DFT results

Sr4PBiS (I4mm, No. 107), P = 1 GPa; HSE06; V/N: 34 Å3/atom
SrMnSn (P4/nmm, No. 129), P = 1 GPa; CHGNet 0.3.0 (machine-learned potential); V/N: 27 Å3/atom [experimental value: SrMnSn (P4/nmm) at ambient pressure: volume 27.89 Å³/atom (diffraction)]